DFT results

formula; symmetry; functional; remark; highest optical phonon frequency at Γ [cm^-1]; observed
GeN2OSi; P21; r²SCAN; without LO-TO splitting; 1012; -
Ag2CaF8Ru; P2/m; r²SCAN; "has imaginary modes; without LO-TO splitting"; 581; -
GeH2K3NO3; P-1; r²SCAN; without LO-TO splitting; 3359; -
NiC6N2H4Br2; Pmc21; r2SCAN+rVV10; without LO-TO splitting; 3221; -
CrF4In; C2/c; r2SCAN+U; without LO-TO splitting; 602; -
CuKTe; P63/mmc; r2SCAN+rVV10; without LO-TO splitting; 183; -
BaO6SiTe; P312; r²SCAN; without LO-TO splitting; 747; -
GaO6SbTi; P42nm; r²SCAN; without LO-TO splitting; 805; -
L12 HfRh3; -; r²SCAN; without LO-TO splitting; 207; -
γ′-O5V2; -; r²SCAN; without LO-TO splitting; 1084; O5V2 (Pmmn): highest zone-centre phonon 992 cm⁻¹ (Raman spectroscopy)
BiRhTi; F-43m; r²SCAN; without LO-TO splitting; 208; -
L12 Co3V; -; r²SCAN; without LO-TO splitting; 255; -